Calculated properties

| Compound | Space group | Theory | Result | measured |
|---|---|---|---|---|
| barite-type RbBF4 | - | HSE06 | atomic volume 16 A^3/atom | volume 15.61 Å³/atom (diffraction) |
| tetragonal Ba4Sn2Bi5 | I4/mmm, no. 139 | r2SCAN | median-to-maximum ratio of the plasma frequencies along the three principal axes 1; solar absorptance αs (flat surface) 36 %; visible light transmittance of a film 10 nm thick 63 %; plasmonic figure of merit −ε′/ε″ at 633 nm 0.95; reflectance R at λ = 633 nm 68 %; polarization-dependent reflectance difference (633 nm) 53 points | - |